Na2NiF4 (P21/c) was studied in r2SCAN meta-GGA, where its volume equals 12.4 Å³ per atom.
In experiments on CaCO3 (P-1), the volume is 11.35 Å³/atom (293 K, diffraction). Within r2SCAN meta-GGA, calcium carbonate (P$\bar{1}$, No. 2) is found to have a volume of 12.0 Å³ per atom.
Ti$_{2}$GdB$_{6}$ (P6/mmm, No. 191) was studied in r2SCAN meta-GGA, where its volume equals 9.7 Å³ per atom.
NbCuLiBr$_{7}$ (C2/m, No. 12) was studied in r2SCAN+rVV10, where its volume equals 27.0 Å³ per atom.
Within r2SCAN meta-GGA, VNa$_{4}$O$_{4}$F (P2$_{1}$, No. 4) is found to have a volume of 14.8 Å³ per atom.
vanadium(III) bromide (R$\bar{3}$c, No. 167) was studied in r2SCAN+U+rVV10, where its volume equals 25.2 Å³ per atom.
Ni$_{9}$Ti$_{2}$Hf (Cmcm, No. 63) was studied in r2SCAN meta-GGA, where its volume equals 11.8 Å³ per atom.
As measured, Ce3Tl (Pm-3m) has a volume of 31.46 Å³/atom (diffraction). Ce3Tl (Pm-3m) was studied in DFT (PBE), where its volume equals 28.6 Å³ per atom.
In experiments on Rh6CaAs4 (P-6m2), the volume is 15.33 Å³/atom (diffraction). Within r2SCAN meta-GGA, Rh$_{6}$CaAs$_{4}$ (P$\bar{6}$m2, No. 187) is found to have a volume of 15.5 Å³ per atom.
Within r2SCAN+rVV10, Na2SrCdAs2 (Pmc21) is found to have a volume of 24.6 Å³ per atom.
Pt$_{2}$MgGd (P6$_{3}$/mmc, No. 194) was studied in DFT (PBE), where its volume equals 20.1 Å³ per atom.
In the lab, BeLiAs (P4/nmm) shows a volume of 14.57 Å³/atom (diffraction). half-Heusler BeLiAs was studied in r2SCAN+rVV10, where its volume equals 14.2 Å³ per atom.
GaCuNi$_{2}$ (Fm$\bar{3}$m, No. 225) was studied in r2SCAN meta-GGA, where its volume equals 11.3 Å³ per atom.
FeLiH$_{2}$ (P4/mmm, No. 123) was studied in r2SCAN meta-GGA, where its volume equals 7.8 Å³ per atom.
Within r2SCAN meta-GGA, SrSiB$_{2}$N$_{4}$ (P31c, No. 159) is found to have a volume of 10.2 Å³ per atom.
Within r2SCAN meta-GGA, PbLiOBr (Pnma, No. 62) is found to have a volume of 22.7 Å³ per atom.
Measurements on NaNbO3 (R-3) find a volume of 12.83 Å³/atom (diffraction). ilmenite-type sodium niobium oxide was studied in DFT (PBE), where its volume equals 13.3 Å³ per atom.
ZnBaAsH (P3m1, No. 156) was studied in DFT (PBE), where its volume equals 21.0 Å³ per atom.
PtNi$_{2}$Mg$_{4}$O$_{8}$ (C2/m, No. 12) was studied in r2SCAN+U, where its volume equals 10.0 Å³ per atom.
BaPb2As2 (R-3m) was studied in r2SCAN+rVV10, where its volume equals 31.6 Å³ per atom.
beryllium tungstate (I4$_{1}$/a, No. 88) (treated as non-magnetic) was studied in r2SCAN meta-GGA, where its volume equals 8.4 Å³ per atom.
Pb2BrClF2 (P4mm) was studied in r2SCAN meta-GGA, where its volume equals 21.6 Å³ per atom.
Within r2SCAN+U, PdCo$_{2}$F$_{6}$ (P$\bar{3}$1m, No. 162) is found to have a volume of 12.3 Å³ per atom.
Within DFT (PBE), Fe$_{2}$TiSc$_{3}$Si$_{4}$ (Cm, No. 8) is found to have a volume of 15.7 Å³ per atom.
Within DFT (PBE), Ir$_{3}$OsRu$_{4}$ (Cmmm, No. 65) is found to have a volume of 14.1 Å³ per atom.
Co$_{4}$Fe$_{3}$Ge (Im$\bar{3}$m, No. 229) was studied in r2SCAN meta-GGA, where its volume equals 11.6 Å³ per atom.
Within r2SCAN meta-GGA, Ti$_{2}$CdO$_{5}$ (Cmcm, No. 63) is found to have a volume of 12.4 Å³ per atom.
Tl2HfCl6 (Fm-3m) was studied in r2SCAN meta-GGA, where its volume equals 28.1 Å³ per atom.
Within r2SCAN+rVV10, cesium silver antimony bromide double perovskite (Fm$\bar{3}$m, No. 225) is found to have a volume of 34.5 Å³ per atom.
In the lab, La2S3 (Pnma) shows a volume of 25.78 Å³/atom (diffraction). Within DFT (PBE), α-lanthanum sesquisulfide is found to have a volume of 25.3 Å³ per atom.
PdTiSb$_{4}$ (I422, No. 97) was studied in r2SCAN meta-GGA, where its volume equals 22.0 Å³ per atom.
Within r2SCAN meta-GGA, FeSb$_{2}$O$_{6}$ (P4$_{2}$/mnm, No. 136) is found to have a volume of 11.5 Å³ per atom.